We ran r2SCAN on C14 Laves phase TiFe$_{2}$ in P6$_{3}$/mmc and found that its mean atomic volume is 13.3 Å^3/atom. In the lab, TiFe2 (P63/mmc) shows a volume of 12.89 Å³/atom (diffraction).

We ran r2SCAN on SrTi(BO$_{3}$)$_{2}$ in R-3 and found that its E$_{f}$ is -3.05 eV/atom.

We ran r2SCAN on Fe$_{2}$Co$_{2}$Al$_{7}$ in R-3m and found that its shear modulus of elasticity is 58 GPa and its Young modulus is 148 GPa.

We ran r²SCAN+U+rVV10 on SrCo$_{4}$(TeO$_{3}$)$_{4}$Cl$_{2}$ in C2/c and found that its theoretical density is 4.98 g cm⁻³ and its energy relative to competing phases is 20 meV/atom.

We ran r²SCAN+U on Sr$_{2}$FeAlO$_{6}$ in P4/mmm and found that its E$_{f}$ is -2.60 eV/atom.

When calcium monophosphide (CaP) in P-62m is calculated with r²SCAN+rVV10, the shear modulus of elasticity is 37 GPa and the Young modulus is 92 GPa.

We ran r2SCAN on Fe$_{13}$Ga$_{3}$ in Pm-3m (remark: not an altermagnet) and found that its spin polarisation of the current along its most favourable direction is 0.00 %, its maximal altermagnetic spin-splitting energy is 0.00 eV and its average altermagnetic spin splitting is 0.000 eV.

We ran r2SCAN on HgAs$_{2}$ in I4$_{1}$22 and found that its E$_{f}$ is 0.03 eV/atom.

When the (10-2) surface of delta-Y2S3 in P21/m is calculated with r²SCAN+rVV10, the valence band maximum below the vacuum level is 6.57 eV.

We ran r2SCAN on L12 TiZn3 in Pm-3m and found that its shear modulus of elasticity is 47 GPa and its Young modulus is 124 GPa.

We ran r²SCAN+rVV10 on YInTe$_{3}$ in Cmc2$_{1}$ and found that its shear modulus of elasticity is 12 GPa and its Young modulus is 31 GPa.

We ran r2SCAN on TaMnGe in P-62m (remark: the magnetic order is undecided) and found that its largest atom-resolved magnetic moment is 3.02 μ_B, its μ$_{0M}$ is 0.21 T, its absolute DOS spin polarization at E$_{F}$ is 22 % and its energy of the lowest non-ferromagnetic order relative to the ferromagnetic state is -71 meV per magnetic atom.

When Rb$_{2}$Sr$_{3}$I$_{8}$ in R-3m is calculated with diffusion Monte Carlo on cohesion (with LDA's fixed nodes), the E$_{coh}$ (DMC) is 3.26 eV/atom.

We ran r2SCAN on the (0001) facet of YPt$_{2}$B in P6$_{2}$22 and found that its γ$_{surf}$ is 1.83 J/m².

When Ca$_{3}$UAs$_{4}$ in I4/mmm is calculated with HSE06, with r²SCAN's spin-orbit correction, the theoretical band gap E$_{g}$ in the photovoltaic cell is 0.72 eV.

We ran r2SCAN on the (110) facet of antiperovskite Fe$_{3}$SnC in Pm-3m and found that its work function is 4.30 eV.